Simulation summary

BeGaBO4 (I212121)
functional: r2SCAN, at 300 K with vibrations
mean atomic volume at T = 300 K (r²SCAN, lattice vibrations included): 8.31 Å3/atom

CaO2 (C2/c)
functional: r2SCAN, at 300 K with vibrations
mean atomic volume at T = 300 K (r²SCAN, lattice vibrations included): 12.85 Å3/atom

PtHfO₄ (Imma)
functional: r2SCAN, at 300 K with vibrations
mean atomic volume at T = 300 K (r²SCAN, lattice vibrations included): 11.67 Å3/atom

BeGa2O4 (I-42d)
functional: r2SCAN, at 300 K with vibrations
mean atomic volume at T = 300 K (r²SCAN, lattice vibrations included): 10.14 Å3/atom

spinel CdAl2S4 (Fd-3m)
functional: r2SCAN, at 300 K with vibrations
mean atomic volume at T = 300 K (r²SCAN, lattice vibrations included): 19.71 Å3/atom
expt.: CdAl2S4 (I-4): volume 22.82 Å³/atom (diffraction)

Ti₂Cu₂B₃ (Cmcm)
functional: r2SCAN, at 300 K with vibrations
mean atomic volume at T = 300 K (r²SCAN, lattice vibrations included): 10.09 Å3/atom

beryllium aluminate (BeAl₂O₄) (R-3)
functional: r2SCAN, at 300 K with vibrations
mean atomic volume at T = 300 K (r²SCAN, lattice vibrations included): 10.35 Å3/atom
expt.: BeAl2O4 (Pnma): volume 8.16 Å³/atom (diffraction)

Mg2GeO4 (Fd-3m)
functional: r2SCAN, at 300 K with vibrations
mean atomic volume at T = 300 K (r²SCAN, lattice vibrations included): 10.14 Å3/atom
expt.: volume 10.01 Å³/atom (diffraction)

MoBO3 (R-3c)
functional: r2SCAN, at 300 K with vibrations
mean atomic volume at T = 300 K (r²SCAN, lattice vibrations included): 10.10 Å3/atom

Zn₃BeSi₂O₈ (R3)
functional: r2SCAN, at 300 K with vibrations
mean atomic volume at T = 300 K (r²SCAN, lattice vibrations included): 11.48 Å3/atom

LaBeB₃O₇ (Pc)
functional: r2SCAN, at 300 K with vibrations
mean atomic volume at T = 300 K (r²SCAN, lattice vibrations included): 8.60 Å3/atom

Be₆TiGe₂O₁₂ (P-1)
functional: r2SCAN, at 300 K with vibrations
mean atomic volume at T = 300 K (r²SCAN, lattice vibrations included): 9.66 Å3/atom

CF-type monocalcium aluminate
functional: r2SCAN, at 300 K with vibrations
mean atomic volume at T = 300 K (r²SCAN, lattice vibrations included): 9.53 Å3/atom
expt.: CaAl2O4 (P21/c): volume 12.73 Å³/atom (diffraction)

ScVCrSn (F-43m)
functional: r2SCAN, at 300 K with vibrations
mean atomic volume at T = 300 K (r²SCAN, lattice vibrations included): 18.35 Å3/atom

manganese selenide (MnSe) (P6₃/mmc)
functional: r2SCAN, at 300 K with vibrations
mean atomic volume at T = 300 K (r²SCAN, lattice vibrations included): 20.16 Å3/atom
expt.: MnSe (P63mc): volume 24.70 Å³/atom (diffraction)

Ta₃V₂WC (Fd-3m)
functional: r2SCAN, at 300 K with vibrations
mean atomic volume at T = 300 K (r²SCAN, lattice vibrations included): 14.67 Å3/atom

tantalum oxynitride (TaON) (C2/m)
functional: r2SCAN, at 300 K with vibrations
mean atomic volume at T = 300 K (r²SCAN, lattice vibrations included): 13.51 Å3/atom
expt.: volume 13.51 Å³/atom (diffraction)

bismuth oxide (Bi₂O₃) (Fd-3m)
functional: r2SCAN+rVV10, at 300 K with vibrations
mean atomic volume at T = 300 K (r²SCAN, lattice vibrations included): 17.71 Å3/atom
expt.: Bi2O3 (P-421c): volume 16.91 Å³/atom (diffraction)

Fe₃RuS₈ (P2/m)
functional: r2SCAN+rVV10, at 300 K with vibrations
mean atomic volume at T = 300 K (r²SCAN, lattice vibrations included): 14.01 Å3/atom

Y3TaO7 (C2221)
functional: r2SCAN, at 300 K with vibrations
mean atomic volume at T = 300 K (r²SCAN, lattice vibrations included): 13.39 Å3/atom
expt.: volume 13.17 Å³/atom (diffraction)

Na₆ZnO₄ (P6₃mc)
functional: r2SCAN, at 300 K with vibrations
mean atomic volume at T = 300 K (r²SCAN, lattice vibrations included): 13.25 Å3/atom

ScIr₃Si₇ (R-3c)
functional: r2SCAN, at 300 K with vibrations
mean atomic volume at T = 300 K (r²SCAN, lattice vibrations included): 14.89 Å3/atom
expt.: volume 14.70 Å³/atom (diffraction)

CoTe (P63/mmc)
functional: r2SCAN, at 300 K with vibrations
mean atomic volume at T = 300 K (r²SCAN, lattice vibrations included): 18.98 Å3/atom

Ca2Pt3O8 (R-3m)
functional: r2SCAN, at 300 K with vibrations
mean atomic volume at T = 300 K (r²SCAN, lattice vibrations included): 13.33 Å3/atom
expt.: volume 13.13 Å³/atom (diffraction)